Simulation summary

Crystal & Symmetry & Case & Functional & Remark & Result & experimental value \\
\hline
ordered Sr0.5Ca0.5S & R-3m & - & LDA & - & CBM effective mass 0.41 m_0 & - \\
B19 IrMo & - & - & LDA & without LO-TO splitting & highest Γ-point phonon frequency 231 1/cm & - \\
Ge6SiC & R3m & +0.5% uniaxial strain along [0001] & HSE06 & - & average volume per atom 19.8 Å³ per atom & - \\
half-Heusler TiCoSb & F-43m & - & PBEsol & - & frequency of the lowest Γ-point optical mode (negative values denote imaginary frequencies) 238.3 1/cm; mean phonon thermal conductivity κ_ph at a temperature of 300 K 24.55 W/(m K); average lattice thermal conductivity of the isotopically pure crystal at room temperature 25.11 W/(m K) & thermal conductivity = 25 W/(m K) (half-Heusler, 323 K, undoped) \\
RbBr2 & C2/m & - & PBEsol & - & average volume per atom 39.7 Å³ per atom & - \\
ordered Ta2.5Nb0.5C2 & P4/m & under 3 GPa pressure & PBEsol+DMFT & - & highest long-lived on-site d-electron moment in the paramagnetic (PM) phase 0.083 Bohr magnetons; maximum short-time (τ = 0) d-shell moment 1.663 Bohr magnetons; QP mass enhancement 1.018 & - \\
Ge2Sn3 & R3m & +4.5% biaxial strain in the (0001) plane, other dimensions held & PET-OMAD-S (machine-learned potential) & - & frequency of the lowest Γ-point optical mode (negative values denote imaginary frequencies) 28.13 1/cm & - \\
L12 Al3Zr & Pm-3m & under 6 GPa pressure & HSE06 & - & frequency of the lowest Γ-point optical mode (negative values denote imaginary frequencies) 236.9 1/cm & - \\
MoSrF6 & P312 & (11-20) plane strained biaxially by +0.8% & AM05 & - & net magnetization 0.25 μB/atom & - \\
TaYO4 & C2/m & - & r2SCAN+D3(BJ)-ATM & - & theoretical band gap E_g 4.36 eV & TaYO4 (P2/c): band gap = 5.1 eV (powder, absorption edge and luminescence excitation) \\
YLiSSe & R3m & - & DD-r2SCANH & - & theoretical lowest direct band-gap energy E_dir 4.318 eV & - \\
ordered Sn0.5Si0.5O2 & Cmmm & +2% uniaxial deformation along [001] & r2SCAN & - & strain energy 4.631 meV per atom; tension-positive uniaxial stress 7.526 GPa & - \\
ScInRb2S4 & P2/m & - & SevenNet-l3i5 (machine-learned potential) & - & average volume per atom 25.2 Å³ per atom & - \\
Zn2CdBeSe4 & Cm & - & PET-MAD-S 1.6 (machine-learned potential) & - & formation energy -0.82 eV/atom & - \\
ordered Sr0.75Ca0.25Se2 & P2 & - & HSE06 & - & formation energy -1.45 eV/atom & - \\
Co2BaB2 & I4/mmm & - & PBEsol & - & C33 153.1 GPa; C44 35.43 GPa; Drude ħω_p (rms average over x, y and z) 3.158 eV; Drude plasma frequency for light polarized in the basal plane 3.362 eV; bare c-axis plasma frequency ω_p,c 2.702 eV; orientation-averaged ρλ product 20.19 10⁻¹⁶ Ω m² & - \\
RbCrS2 & R3m & - & HSE06 & - & average volume per atom 21.6 Å³ per atom & - \\
Bi2Mg2Sr & I4/mmm & - & optB88-vdW & without LO-TO splitting & highest Γ-point phonon frequency 242 1/cm & - \\
ZnNiMg2 & Fm-3m & - & LDA & - & formation energy -0.11 eV/atom & - \\
In2TeS4 & C2/m & (001) plane strained biaxially by -2.25% & PBEsol+D3(BJ) & doubtful: it relaxed to a cell whose proportions differ from the given one's by over 8% & theoretical lowest direct band-gap energy E_dir 1.249 eV & - \\
layered NbLiO2 & - & (10-10) plane strained biaxially by +2% & PBEsol & - & strain energy 8.044 meV per atom; mean biaxial stress (tension positive) 6.569 GPa & - \\
AlRbCs2F6 & Fm-3m & - & PBEsol & - & mass density 4.485 g/cm³; mean nearest-neighbor separation 2.189 Å; unit-cell edge length a 9.000 Å; mean distance d_avg of the 6 nearest atoms from the Al site 1.829 Å & - \\
FeCaOSe & P21 & - & PBEsol+DMFT & - & highest long-lived on-site d-electron moment in the paramagnetic (PM) phase 3.777 Bohr magnetons; maximum short-time (τ = 0) d-shell moment 3.809 Bohr magnetons & - \\
Ti2Ca3O7 & I4/mmm & - & HSE06 & - & theoretical lowest direct band-gap energy E_dir 3.889 eV & Ti2Ca3O7 (Cmc21): band gap = 3.94 eV (single crystal, 300 K, optical absorption) \\